Calculated properties

We ran r2SCAN on ordered GaP0.5As0.5 (Pmn2_1, No. 31) and found that its V/N is 21.7 Å³ per atom.

We ran PBE+D3(BJ) on CoAg2GeO4 (P-3m1, No. 164) (-1% biaxial strain in the (10-10) plane) and found that its V/N is 12.6 Å³ per atom.

When WZrN2 (P-6m2, No. 187) is calculated with PBE, the V/N is 11.3 Å³ per atom.

We ran PBE on Hf3ZrCN3 (Pmm2) (-2% biaxial strain in the (001) plane) and found that its V/N is 11.7 Å³ per atom.

In experiments on unstrained AlAs (F-43m), the volume is 22.67 Å³/atom (diffraction). When wurtzite aluminum arsenide (P6_3mc, No. 186) (-1.5% biaxial strain in the (0001) plane) is calculated with PBE, the V/N is 23.0 Å³ per atom.

We ran SevenNet-l3i5 (machine-learned potential) on Sr2ZrTiO6 (I4/m) and found that its V/N is 13.3 Å³ per atom.

In the lab, SiC (R3m) shows a volume of 10.33 Å³/atom (diffraction). We ran PBEsol+D3(BJ) on 4H-silicon carbide (P6_3mc, No. 186) and found that its V/N is 10.3 Å³ per atom.

When Nb2Se3Te (P3m1) (-1% biaxial strain in the (0001) plane) is calculated with PBE+D3(BJ), the V/N is 21.4 Å³ per atom.

We ran PET-MAD-S 1.6+D3(BJ) (machine-learned potential) on Ga5InN6 (P31m, No. 157) (-1% biaxial strain in the (10-10) plane) and found that its V/N is 11.7 Å³ per atom.

When ordered Mg0.75Zn0.25O (I4/mmm, No. 139) is calculated with SevenNet-l3i5 (machine-learned potential), the V/N is 9.8 Å³ per atom.

We ran PBEsol on MnFeCo6 (P4/mmm) (+1.6% biaxial strain in the (110) plane) (remark: doubtful) and found that its V/N is 10.7 Å³ per atom.

When VWS4 (P-6m2, No. 187) (+0.5% biaxial strain in the (0001) plane) is calculated with PBE+D3(BJ), the V/N is 17.1 Å³ per atom.

When ordered In0.25Ga0.75P0.75Sb0.25 (Pmm2, No. 25) (-1.2% uniaxial strain along [100]) is calculated with PBE, the V/N is 24.0 Å³ per atom.

When Sn2In3Ni3 (Pmm2, No. 25) is calculated with PBEsol, the V/N is 19.7 Å³ per atom.

In the lab, unstrained InN (P63mc) shows a volume of 15.39 Å³/atom (diffraction). We ran r2SCAN on w-indium nitride (+3% biaxial strain in the (0001) plane) and found that its V/N is 16.2 Å³ per atom.

We ran r2SCAN on CoPtSi (F-43m, No. 216) and found that its V/N is 13.6 Å³ per atom.

We ran PBE on Ni2Co4Fe3Si3 (P-3m1, No. 164) (-2% biaxial strain in the (0001) plane) and found that its V/N is 10.9 Å³ per atom.

Experimentally, CdS (F-43m) has a volume of 24.81 Å³/atom (diffraction). When zinc-blende CdS (F-43m) is calculated with PBE+D3(BJ), the V/N is 25.2 Å³ per atom.

Measurements on Cu (Fm-3m) find a volume of 11.50 Å³/atom (diffraction). When Cu (copper) (Fm-3m, No. 225) is calculated with PBE+rVV10L, the V/N is 11.8 Å³ per atom.

We ran PBE on Zr2YNaO6 (Amm2, No. 38) (at 3 GPa) and found that its V/N is 13.9 Å³ per atom.

We ran PBEsol on ordered Ga0.5Al0.5Sb0.75P0.25 (P3m1, No. 156) (+3% biaxial strain in the (0001) plane) and found that its V/N is 27.8 Å³ per atom.

Experimentally, CuCl (P63mc) has a volume of 21.25 Å³/atom (diffraction). When wurtzite copper(I) chloride (P6_3mc, No. 186) is calculated with GFN1-xTB (tight binding), the V/N is 20.9 Å³ per atom.

Measurements on unstrained TiO2 (P42/mnm) find a volume of 10.39 Å³/atom (diffraction). When titanium dioxide(B) (+1.2% uniaxial strain along [001]) is calculated with CHGNet 0.3.0 (machine-learned potential), the V/N is 12.3 Å³ per atom.

As measured, unstrained SrC2N2S2 (C2/c) has a volume of 19.12 Å³/atom (diffraction). When SrC2N2S2 (C2/c, No. 15) (-2.4% uniaxial strain along [010]) is calculated with PET-OMat-S (machine-learned potential), the V/N is 19.9 Å³ per atom.